First-principles data

r2SCAN meta-GGA run on monoclinic Cd₂Mg₃Se₈Zn₃ [Pm], P substitutional on Se (PSe) (site 7 of 8), sublattice concentration 1/16 finished: lattice constant a = 7.177 Å, lattice constant b = 4.128 Å, lattice constant c = 13.92 Å, mean distance from the doped site to its 4 nearest neighbours = 2.523 Å, change in volume per atom = -0.505 %
r2SCAN meta-GGA run on tetragonal MgPt₂SrTi [I4̄m2] finished: lattice constant a = 4.293 Å, lattice constant c = 11.46 Å
r2SCAN meta-GGA run on trigonal HfPd₂PtTe₈ [P3m1] finished: lattice constant a = 4.036 Å, lattice constant c = 23.67 Å
r2SCAN meta-GGA run on orthorhombic ordered Hf₀.₂₅Zr₀.₇₅Bi [Pmmn], Sn substitutional on Bi (SnBi) (site 1 of 3), sublattice concentration 1/16 finished: lattice constant a = 5.627 Å, lattice constant b = 11.25 Å, lattice constant c = 6.450 Å, mean distance from the doped site to its 10 nearest neighbours = 3.252 Å, change in volume per atom = -1.321 %
r2SCAN meta-GGA run on monoclinic NiO₄W [P2/c], H substitutional on O (HO) (next to 1 Ni and 2 W), 6.25% H-doped (remark: not the ground state) finished: lattice constant a = 4.578 Å, lattice constant b = 5.671 Å, lattice constant c = 4.899 Å, mean distance from the doped site to its 3 nearest neighbours = 2.061 Å, change in volume per atom = -0.013 %
r2SCAN meta-GGA run on Cu2GaAlS2Se2 [C2] finished: lattice constant a = 7.704 Å, lattice constant b = 10.79 Å, lattice constant c = 5.437 Å
r2SCAN+D3(BJ) run on rhombohedral In₃Se₄ [R3̄m], Na substitutional on In (NaIn) (6-fold site), sublattice concentration 1/12 finished: lattice constant a = 3.985 Å, lattice constant c = 38.12 Å, mean distance from the doped site to its 6 nearest neighbours = 2.884 Å, change in volume per atom = -0.908 %
r2SCAN+D3(BJ) run on monoclinic SSe₇Sn₃Ti [Pm] finished: lattice constant a = 6.537 Å, lattice constant b = 3.747 Å, lattice constant c = 12.24 Å
GGA-PBEsol run on monoclinic CoFe₃Pd₄ [C2/m] finished: lattice constant a = 8.326 Å, lattice constant b = 3.751 Å, lattice constant c = 7.511 Å
r2SCAN meta-GGA run on rhombohedral CaF₆Pt [R3̄] finished: lattice constant a = 5.223 Å, lattice constant c = 14.87 Å [expt.: a = 5.25, c = 14.78 Å (LiSbF6 type, powder)]
r2SCAN meta-GGA run on rhombohedral Ni₂O₈SrV₂ [R3̄], F substitutional on O (F_O) (4-fold site), sublattice concentration 1/32 finished: lattice constant a = 4.975 Å, lattice constant c = 21.53 Å, mean distance from the doped site to its nearest neighbour = 1.815 Å, change in volume per atom = 0.136 %
r2SCAN meta-GGA run on C54 Al₂Ru, Mn substitutional on Ru (MnRu), 25% Mn-doped finished: lattice constant a = 4.699 Å, lattice constant b = 7.994 Å, lattice constant c = 8.778 Å, mean distance from the doped site to its 10 nearest neighbours = 2.640 Å, change in volume per atom = -0.040 %
r2SCAN meta-GGA run on CsCl-type MgPd finished: lattice constant a = 3.152 Å, density = 6.930 g/cm³, mean distance to the nearest neighbour = 2.730 Å, mean distance from Mg to its 8 nearest neighbours = 2.730 Å [expt.: a = 3.16 Å (diffraction)]
r2SCAN meta-GGA run on hexagonal N₆VW₅ [P6̄m2] finished: lattice constant a = 2.838 Å, lattice constant c = 17.07 Å
r2SCAN meta-GGA run on Ta2WMo6 [C2/m] finished: lattice constant a = 13.14 Å, lattice constant b = 4.492 Å, lattice constant c = 5.279 Å, density = 12.84 g/cm³, mean distance to the nearest neighbour = 2.736 Å, β of the conventional cell = 111.4 °
GGA-PBEsol run on tetragonal Fe₃Ta₂Ti [P4/mmm], Cu substitutional on Fe (CuFe) (14-fold site), sublattice concentration 1/12 finished: lattice constant a = 2.997 Å, lattice constant c = 9.012 Å, mean distance from the doped site to its 14 nearest neighbours = 2.777 Å, change in volume per atom = 0.614 %
r2SCAN meta-GGA run on Pb3S2Se [P4/mmm], Sn substituting for Pb (next to 5 S and 1 Se), 1 in 12 (remark: doubtful: the cells may differ in a second way, such as a distortion that only some of them made, so their differences needn't come from the stated change) finished: lattice constant a = 4.295 Å, lattice constant c = 18.12 Å, change in volume per atom = 0.693 %
r2SCAN meta-GGA run on AgGaTe2 [I-42d], In substituting for Ag, 1 in 8 finished: lattice constant a = 6.420 Å, lattice constant c = 12.25 Å, mean distance from the doped site to its 4 nearest neighbours = 2.951 Å, change in volume per atom = 2.788 %
r2SCAN meta-GGA run on TaIr [P4/mmm], Nb substituting for Ta, 12.5% Nb finished: lattice constant a = 2.878 Å, lattice constant c = 3.826 Å, mean distance from the doped site to its 12 nearest neighbours = 2.810 Å, change in volume per atom = 0.102 %
r2SCAN meta-GGA run on La8Ge3Se5 [R-3m], P substituting for Se (site 1 of 3), 1 in 10 finished: lattice constant a = 8.769 Å, lattice constant c = 21.41 Å, mean distance from the doped site to its 6 nearest neighbours = 3.022 Å, change in volume per atom = -0.013 %
r2SCAN meta-GGA run on Ag2HgGeSTe3 [Cm], P substituting for S, 1 in 4 finished: lattice constant a = 8.710 Å, lattice constant b = 8.789 Å, lattice constant c = 7.521 Å, mean distance from the doped site to its 3 nearest neighbours = 2.376 Å, change in volume per atom = -0.646 %
r2SCAN meta-GGA run on trigonal MoN₂Zr [P31m] finished: lattice constant a = 5.261 Å, lattice constant c = 5.858 Å, density = 7.634 g/cm³, mean distance to the nearest neighbour = 2.100 Å, shortest distance between two atoms = 2.014 Å
r2SCAN meta-GGA run on cubic Ir₃Sn₇ [Im3̄m], Ni substitutional on Ir (NiIr), sublattice concentration 1/12 finished: lattice constant a = 9.429 Å, mean distance from the doped site to its 9 nearest neighbours = 2.773 Å, change in volume per atom = -0.017 %
GGA-PBEsol run on hexagonal Ce₂Fe₁₂P₇ [P6̄], As substitutional on P (AsP) (site 1 of 3), sublattice concentration 1/14 finished: lattice constant a = 8.932 Å, lattice constant c = 3.603 Å, mean distance from the doped site to its 3 nearest neighbours = 2.184 Å, change in volume per atom = 1.051 %
r2SCAN meta-GGA run on hexagonal N₂NbV [P6̄m2], Sn substitutional on Nb (Sn_Nb) (site 2 of 2), sublattice concentration 1/12 finished: lattice constant a = 2.879 Å, lattice constant c = 16.22 Å, mean distance from the doped site to its 6 nearest neighbours = 2.302 Å, change in volume per atom = 0.895 %
r2SCAN meta-GGA run on cubic AlNbO₆Sr₂ [Fm3̄m], Sc substitutional on Nb (ScNb), sublattice concentration 1/4 finished: lattice constant a = 7.819 Å, mean distance from the doped site to its 6 nearest neighbours = 2.068 Å, change in volume per atom = 1.164 %
r2SCAN meta-GGA run on TaNbAsP [Pc], V substituting for Ta (site 1 of 2), 1 in 8 finished: lattice constant a = 4.780 Å, lattice constant b = 9.571 Å, lattice constant c = 6.255 Å, mean distance from the doped site to its 6 nearest neighbours = 2.518 Å, change in volume per atom = -0.791 %
r2SCAN+rVV10 run on orthorhombic ordered MoS₁.₅Te₀.₅ [Pmc2₁] finished: lattice constant a = 3.261 Å, lattice constant b = 5.615 Å, lattice constant c = 13.13 Å, density = 5.741 g/cm³, mean distance to the nearest neighbour = 2.453 Å, mean spacing of the layers = 6.565 Å
r2SCAN meta-GGA run on cubic Au₃Cu [Pm3̄m] finished: lattice constant a = 4.011 Å, density = 16.84 g/cm³, mean distance to the nearest neighbour = 2.837 Å, mean distance from Cu to its 12 nearest neighbours = 2.837 Å [expt.: a = 3.985 Å (cP4)]
r2SCAN meta-GGA run on monoclinic Pd₂Pt₄V [C2/m] finished: lattice constant a = 8.736 Å, lattice constant b = 3.872 Å, lattice constant c = 6.173 Å
r2SCAN+D3(BJ) run on HfS3 [P21/m], Ti substituting for Hf, 1 in 8 finished: lattice constant a = 5.085 Å, lattice constant b = 3.571 Å, lattice constant c = 8.956 Å, mean distance from the doped site to its 8 nearest neighbours = 2.540 Å, change in volume per atom = -1.063 %
r2SCAN meta-GGA run on Ca2PdIn [P4/mmm], Hg substituting for In, 1 in 8 (remark: doubtful: the k-mesh, or the interpolation on it, may be too coarse) finished: lattice constant a = 3.575 Å, lattice constant c = 7.732 Å, mean distance from the doped site to its 14 nearest neighbours = 3.463 Å